Calculated properties

MACE-MPA-0+D3(BJ) (machine-learned potential) gives C2H4N2O2 (space group P21/c) a volume per atom of 9.8 A^3/atom. In experiments on C2H4N2O2 (P21/c), the volume is 8.97 Å³/atom (100 K, diffraction).

MS-B86bl predicts that Hf$_{3}$Zr$_{6}$Ti$_{3}$Fe$_{2}$Se$_{4}$ (space group P31m, No. 157) (at a pressure of 6 GPa) has a DOS near E$_{F}$ (about ±0.4 eV) of 0.736 states/eV per atom.

mBEEF gives HfFeCd$_{4}$ (space group F$\bar{4}$3m, No. 216) (constrained to the HfFeZn$_{4}$ lattice) a calculated E$_{g}$ (direct) of 0.616 eV.

HSE06 gives SrCd$_{6}$ZnAg$_{3}$ (space group Amm2, No. 38) a volume per atom of 22.7 A^3/atom.